Simulation summary

PBEsol predicts that Ti4SiC2S (space group P-6m2) has a V/N of 12.4 Å3/atom. Experimentally, unstrained InS (Pnnm) has a volume of 23.29 Å³/atom (diffraction). PBEsol+D3 predicts that InS (space group Pnnm) (-0.5% biaxial strain in the (001) plane) (remark: doubtful: it relaxed to a cell whose proportions differ from the given one's by over 8%) has a V/N of 22.0 Å3/atom.